Compound  Symmetry  Theory  Result  lab value
Mn1 Mo1 O6 Sr2  P2_1/c, no. 14  r2SCAN+U  largest atomic moment 4.16 μB; magnetisation 0.00 T; lead of parallel spins over the best other order -14 meV per magnetic atom  ordered moment = 4.17 μB (for Mn, 1.8 K, neutron powder diffraction)
Al2 B2 Co3  P2/m, no. 10  r2SCAN  largest atomic moment 0.77 μB; magnetisation 0.35 T; size of the spin polarisation at Fermi level 9 %; lead of parallel spins over the best other order 4 meV per magnetic atom  -